- LaAlSiH (space group I4$_{1}$md, tetragonal), element: H: r2SCAN avg. E$_{bind}$ of H in the lattice 0.06 eV/atom, volume expansion on H insertion, relative to the empty host 1.1 %, energy above competing phases after complete H removal -56 meV atom⁻¹, unsigned volumetric swelling due to its hydrogen content 1.1 %, binding energy averaged over the H atoms 0.06 eV
- CoVO$_{3}$ (space group Cc, monoclinic): r²SCAN+U E$_{f}$ -1.96 eV/atom
- Ba$_{2}$IrO$_{4}$ (space group I4/mmm, tetragonal): HSE06+D3 mean atomic volume 14.8 Å3/atom
- Be$_{3}$H$_{4}$F$_{2}$ (space group P1, triclinic): PBE0 magnetic moment 0.00 Bohr magnetons per atom
- ordered Hf$_{0.5}$Zr$_{0.5}$Co$_{3}$B$_{2}$ (space group P6/mmm, hexagonal): r2SCAN rigidity modulus 158.8 GPa, E 396 GPa
- Cs2AgInCl6 double perovskite (space group Fm-3m): HSE06 calculated E$_{g}$ (direct) 2.37 eV
- Pr$_{3}$MnBi$_{5}$ (space group P6$_{3}$/mcm, hexagonal), double counting: fixed, kelvin: 600: PBEsol+DMFT at 600 K with a fixed double counting (remark: 4f levels left out) magnetic-ion character at the poorer band edge in DMFT, set to 0 if gapless or if a wide band determines the gap 0.0 %
- MoO3 (space group P4/nmm): DD-r²SCANH with spin-orbit coupling DD-r²SCANH E$_{g}$(min. direct) − E$_{g}$(fundamental) 0.00 eV
- monoclinic Y2O3 (space group C2/m): r²SCAN+rVV10 magnetic moment 0.00 Bohr magnetons per atom
- CoPa$_{2}$O$_{6}$ (space group C2/m, monoclinic): r²SCAN+U mean atomic volume 12.4 Å3/atom
- Bi$_{2}$MnGaO$_{6}$ (space group Cm, monoclinic): r²SCAN+U+rVV10 mean atomic volume 12.8 Å3/atom
- RbMo3O6S2 (space group C2/m, #12): r2SCAN E$_{f}$ -1.78 eV/atom
- FeCuSb (space group P4/nmm, tetragonal): r2SCAN density ρ 8.37 g/cc, energy relative to competing phases 45 meV atom⁻¹, energy of cohesion 3.66 eV/atom, D(E$_{F}$) 0.38 per eV per atom
- wolframite-type scandium niobate (space group P2/c, monoclinic): r2SCAN calculated E$_{gap}$ 3.99 eV [experimental value: band gap = 4.8 eV (monoclinic wolframite-type, powder, UV-vis diffuse reflectance)]
- OsSb$_{2}$Te (space group C2, monoclinic): r²SCAN+rVV10 mean atomic volume 25.3 Å3/atom
- RbLiLu2O4 (space group Amm2): r²SCANh E$_{f}$ -3.02 eV/atom